First-principles data

crystal; space group; system; functional; remark; result; lab value
Pb₂SeTe; R3m, rhombohedral; -; HISS; -; computed bandgap 1.2 eV; PbSe0.5Te0.5 (alloy, Fm-3m): band gap 0.3 eV (300 K, optical gap)
TiTaHfRu₃; P3m1, trigonal; -; PBEsol; -; "in-plane ρλ product 13.85 10⁻¹⁶ Ω m²; product of resistivity and electron mean free path along the c direction 12.13 10⁻¹⁶ Ω m²; Poisson's ratio (Voigt–Reuss–Hill average) 0.324; longitudinal sound velocity vl (polycrystalline) 5.354 km s⁻¹; polycrystalline transverse sound velocity 2.731 km s⁻¹; Debye temperature from elastic wave velocities 366.4 K"; -
A15 niobium-germanium; -; +3% axial strain in the [001] direction; WC; -; V/N 17 Å³ per atom; unstrained Nb3Ge (Pm-3n): volume 17.25 Å³/atom (diffraction)
Ga2Al2N3As; P3m1; at 10 GPa; LDA; -; density of states within about 0.2 eV of the Fermi energy 0.207 states/eV per atom; -
CuInSn; P4₂/mmc, tetragonal; -; HSE06; -; V/N 22 Å³ per atom; -
Zn₄CdS₃Se₂; I4mm, tetragonal; -; vdW-DF-cx; -; computed bandgap 0.0 eV; -
SrCaSc4O8; F-43m; +1.5% biaxial strain in the (110) plane; HSE06; -; "theoretical density 3.708 g cm⁻³; average nearest-neighbor distance 2.156 Å; shortest center-to-vertex distance in the Sr coordination polyhedron 2.313 Å; longest Sr bond length in the first coordination shell 2.324 Å; εzz (z normal to the (110) plane) -1.275 %"; -
PtTe; R3̄m, rhombohedral; +2.4% strain along the [11̄00] axis, no transverse cell relaxation; N12-SX; -; "density of states within about 0.2 eV of the Fermi energy 0.377 states/eV per atom; average vF 9.277 10⁵ m/s"; -
Sn₂PbSi; I4̄2d, tetragonal; -; PET-OMat-S (machine-learned potential); -; "Voigt–Reuss–Hill shear modulus 21.64 GPa; isotropic Young's modulus in the Voigt–Reuss–Hill (VRH) scheme 54.51 GPa; elastic constant C11 58.49 GPa; elastic constant C12 28.40 GPa; elastic constant C13 27.49 GPa; elastic constant C33 56.65 GPa"; -
MgCdInBi; Pmmm, orthorhombic; -2.4% strain along the [001] axis, no transverse cell relaxation; r2SCAN; -; wavenumber of the lowest-lying optical phonon at the Brillouin zone centre (negative if imaginary) -33.20 cm-1; -
Co₄Hf₃Ga; Im3̄m, cubic; -; PBEsol; -; net spin moment 0.2 μB per atom; -
Pb₄S₃Se₃Te₂; P3m1, trigonal; -; LDA; -; density of states within about 0.4 eV of the Fermi energy 0.562 states/eV per atom; -
BeCd₃SeTe₃; Pmm2, orthorhombic; -; HSE06; -; computed smallest valence-to-conduction band gap at the same k-point 1.685 eV; -
MgHg₃Se₄; P4̄3m, cubic; in the MgHg₃S₄ lattice; r2SCAN; -; computed smallest valence-to-conduction band gap at the same k-point 0.603 eV; -
Mg₂Pb₃S₃Se₂; R3̄m, rhombohedral; -; PBEsol; without LO-TO splitting; highest-frequency Γ mode without LO–TO splitting 293 cm-1; -
In₄Se₃S; R3m, rhombohedral; P = 1.5 GPa; r2SCAN+D3(BJ); -; V/N 27 Å³ per atom; -